First-principles data

NaSnBr3 (space group Cmc21) / M08-HX / computed Eg (direct): 5.191 eV
trigonal SnSi2Ge3 (space group P3m1) / r²SCAN / N(E) within ~0.2 eV of EF: 0.024 states/eV per atom
trigonal AlGa3S4F4 (space group P3m1) / r2SCAN+D3(BJ) (remark: without LO-TO splitting) / highest Γ-point phonon frequency: 821 cm^-1
rhombohedral Ra4AsP3H4 (space group R3m) / PET-MAD-S 1.6 (machine-learned potential) / V/N: 27 Å3/atom
monoclinic Cr2AlGaS6 (space group Cm) / DFT-LDA / net magnetic moment μ: 0.6 μB per atom
Ge5STe4 (space group R3m) / HSE (remark: doubtful: two programs disagree under PBEsol) / V/N: 37 Å3/atom
orthorhombic Li3Rh6SiGe2 (space group Immm) / PET-MAD-S 1.6 (machine-learned potential) / bulk modulus B: 171 GPa
monoclinic Mg5NiO6 (space group C2/m) / r²SCAN / formation energy from the elements: -2.7 eV per atom
cubic YNi (space group Pm-3m) / GGA-PBEsol (remark: doubtful: two programs disagree under PBEsol) / electron-phonon coupling constant λ: 0.303
FeSi-type PdAl, +0.75% [110]/[001] shear strain / HSE / N(E) within ~0.2 eV of EF: 0.209 states/eV per atom / energy difference ΔE with respect to the unstrained lattice: 0.204 meV atom⁻¹ / shear stress: 0.589 GPa
SrMgCu2Si2 (space group P-3m1) / PET-OMat-S (machine-learned potential) / bulk modulus B: 69 GPa
ferroelectric LiNbO3 (space group R3c), -2% biaxial strain in the (0001) plane / LC-ωPBE / computed Eg (direct): 10.62 eV; vs measured: unstrained LiNbO3 (R3c): smallest direct gap 4.0 eV (single crystal, 298 K, direct transition)
InAl3P4 (space group P3m1), +6.75% shear strain between [0001] and [1-100] / GGA-PBEsol / computed Eg (direct): 1.591 eV
orthorhombic TiAgB (space group Cmcm), +2.4% biaxial (100) strain at constant perpendicular cell length / r²SCAN / N(E) within ~0.2 eV of EF: 0.439 states/eV per atom / energy difference ΔE with respect to the unstrained lattice: 15.81 meV atom⁻¹ / average of the two in-plane principal stresses (tension taken as positive): 7.741 GPa
monoclinic MgAg2SiSSe3 (space group Cm) / r²SCAN / formation energy from the elements: -0.6 eV per atom
rhombohedral Sc2CS (space group R3m), -1% (0001) biaxial strain / PBEsol on HSE06 bands with spin–orbit coupling (remark: doubtful) / one-third of the trace of the electron mobility tensor at 300 K: 484.3 cm²/(V s) / average electron mobility in the strained plane at 300 K: 607.8 cm²/(V s) / orientation-averaged mobility of holes at 300 K: 184.0 cm²/(V s) / mean in-plane hole mobility at 300 K (plane of strain): 209.2 cm²/(V s) / hole mobility perpendicular to the strained plane at 300 K: 133.6 cm²/(V s)
ZnGa2SiN4 (space group I-42m) / evGW0@PBEsol / computed Eg (direct): 4.207 eV
tetragonal Sb2Te (space group P4/nmm) / HSE06+D3(BJ) / computed VBM–CBM gap: 0.0 eV
CdSc2S4 (space group P-42m) / HSE03 / conduction-band effective mass: 0.39 m0
monoclinic Mg2Ge2PN3 (space group C2) / PET-OMAD-S (machine-learned potential) / V/N: 14 Å3/atom
tetragonal TiNbMoAl (space group P4mm) / optB88-vdW / N(E) within ~0.2 eV of EF: 0.472 states/eV per atom / average band velocity magnitude at EF: 3.134 10⁵ m/s
zircon GdVO4 / GGA-PBEsol / V/N: 14 Å3/atom; vs measured: volume 13.63 Å³/atom (diffraction)
monoclinic MgSn5Te6 (space group C2/m) / GGA-PBEsol / lowest zone-center optical phonon frequency (negative if imaginary): 48.10 cm^-1 / directionally averaged lattice thermal conductivity κL at 300 K: 2.142 W m-1 K-1 / mean κ_lat of the monoisotopic crystal at T = 300 K: 2.155 W m-1 K-1
Sn5PbO8 (space group P-1) / r2SCAN+rVV10 / conduction-band effective mass: 1.09 m0
α-Sn (space group Fd-3m), +6.75% shear strain between [110] and [001] / optB88-vdW / N(E) within ~0.2 eV of EF: 0.104 states/eV per atom / energy difference ΔE with respect to the unstrained lattice: 12.59 meV atom⁻¹ / shear stress: 1.617 GPa
trigonal TiSb2O6F2 (space group P-3) / r2SCAN+D3(BJ) / lowest zone-center optical phonon frequency (negative if imaginary): 78.13 cm^-1
monoclinic Sr2SiO4 (space group P21/m), pressure: 4 GPa / HSE / computed Eg (direct): 6.664 eV
monoclinic MgZn3S2Se2 (space group C2) / PET-OMAD-S (machine-learned potential) / formation energy from the elements: -0.9 eV per atom
Ba2ScO3 (space group Immm), +1.5% uniaxial strain along [001] / AM05 / V/N: 18 Å3/atom
TiNbIn2 (space group P4/mmm) / HSE (remark: doubtful: it includes the strain energy of another functional's geometry) / formation energy from the elements: -0.2 eV per atom
tetragonal Ru2AuGa4 (space group I4/mmm) / GGA-PBEsol / N(E) within ~0.2 eV of EF: 0.514 states/eV per atom / elastic stiffness constant C11: 170.4 GPa / elastic stiffness constant C12: 173.7 GPa / elastic stiffness constant C13: 119.8 GPa / elastic stiffness constant C33: 250.4 GPa / elastic stiffness constant C44: 71.69 GPa
monoclinic AlNbO4 / mBJ / computed VBM–CBM gap: 4.4 eV